Computed values

NiIBr, 2D slab, in-plane ε_xx = ε_yy = +1%
functional: r²SCAN
remark: doubtful
IP: 5.57 eV

alpha-quartz SiO₂ (P3₂21, No. 154), (0001) in-plane biaxial strain of +1%, no out-of-plane cell relaxation
functional: r²SCAN
remark: doubtful
direction-averaged hole mass m_h (harmonic mean): 3.297 m_0

Ag₅PS₄ (Cmc2₁, No. 36)
functional: GGA-PBEsol
m_e*: 0.25 m_0

CrLaGe₃ (P6₃/mmc, No. 194), -1.5% equibiaxial strain in (101̄0)
functional: LDA
net magnetic moment μ: 0.22 μ_B/atom
measured: unstrained CrLaGe3 (hexagonal, P63/mmc): saturation moment per atom = 0.24 μB (magnetization)

BiGaSe2Te (P3m1), at 0.5 GPa
functional: r²SCAN+D3(BJ)
atomic volume: 26.7 Å³/atom

OsCa₂H₆ (Fm3̄m, No. 225)
functional: GGA-PBEsol
lowest zone-centre optic mode frequency (negative when imaginary): 172.7 cm⁻¹
orientationally averaged electronic relative permittivity ε_r,∞: 4.748

Chevrel-phase Mo₆NaSe₈, -1.2% equibiaxial strain in (0001)
functional: GGA-PBEsol
strain perpendicular to the (0001) plane: 0.656 %

Mo₂W₅ (Fmmm, No. 69)
functional: EAM (force field)
lowest zone-centre optic mode frequency (negative when imaginary): 57.04 cm⁻¹

Fe₄LiNaO₆ (P3̄m1, No. 164)
functional: MACE-MPA-0 (machine-learned potential)
stiffness matrix element C44: 32.30 GPa
Poisson's ratio (Hill): 0.344
polycrystalline P-wave velocity: 6.495 km/s
shear sound speed (polycrystalline): 3.169 km/s
θ_D from the mean sound velocity: 481.4 K

Tl₅Th₃ (Cmcm, No. 63), (001) in-plane biaxial strain of +1%, no out-of-plane cell relaxation
functional: GGA-PBEsol
computed band gap E_g: 0.00 eV

NiO, 2D slab
functional: WC
density of states N(E) averaged over approximately E_F ± 0.4 eV: 0.864 states/eV per atom
spin polarization ratio near the Fermi energy: -36.68 %
largest on-site spin moment: 0.810 μB

TaNb7N8 (Pmm2)
functional: r²SCAN
atomic volume: 10.7 Å³/atom

RuSe₂ (Pnnm, No. 58), lattice parameters set to FeSe₂ values
functional: GGA-PBE
lowest zone-centre optic mode frequency (negative when imaginary): 126.6 cm⁻¹

TiCoNaO₄ (Pnma, No. 62)
functional: PBE+U
atomic volume: 10.5 Å³/atom

Ti₃Zr₄HfSi₈ (Pm, No. 6)
functional: rSCAN
density of states N(E) averaged over approximately E_F ± 0.4 eV: 0.325 states/eV per atom

wurtzite GaN (P6₃mc, No. 186), -2% strain applied along the [0001] axis
functional: PET-OMAD-S (machine-learned potential)
elastic strain energy: 4.811 meV/atom
uniaxial tensile stress (negative in compression): -6.766 GPa